{"compound": "alpha-quartz SiO2", "space_group": "P3221", "system": "+2.4% biaxial strain in the (0001) plane", "method": "PET-OMAD-S+D3(BJ) (machine-learned potential)", "volume [Å³/atom]": 12.9, "measured": "unstrained SiO2 (P3221): volume = 12.54 Å³/atom (diffraction)"}
{"compound": "Al1 O3 Sc1", "space_group": "R3c", "system": "uniaxial strain ε = +3.6% along [11-20]", "method": "MACE-MPA-0 (machine-learned potential)", "volume [Å³/atom]": 10.2, "measured": "unstrained Al1 O3 Sc1 (Pnma): volume = 9.30 Å³/atom (293 K, diffraction)"}
{"compound": "BaSrTi2O6", "space_group": "Pm", "method": "GGA-PBE", "volume [Å³/atom]": 12.9}
{"compound": "cubic SrTiO3", "system": "uniaxial strain ε = +1.2% along [110]", "method": "rigid-ion Morse (force field)", "volume [Å³/atom]": 12.1, "measured": "unstrained SrTiO3 (Pm-3m): volume = 11.85 Å³/atom (diffraction)"}
{"compound": "O4 Sb1 Sc1", "space_group": "I41/amd", "method": "MACE-MPA-0 (machine-learned potential)", "volume [Å³/atom]": 13.4}
{"compound": "Ag1 La3 S7 Si1", "space_group": "P63", "system": "uniaxial strain ε = -1.5% along [0001]", "method": "GGA-PBEsol", "volume [Å³/atom]": 22.0, "measured": "unstrained Ag1 La3 S7 Si1 (P63): volume = 22.67 Å³/atom (293 K, diffraction)"}
{"compound": "Ag5 Au1 Cl6", "space_group": "R3", "method": "GGA-PBE", "volume [Å³/atom]": 27.3}
{"compound": "Al2 Ga3 In1 N6", "space_group": "P-4m2", "method": "MACE-MPA-0 (machine-learned potential)", "volume [Å³/atom]": 11.9}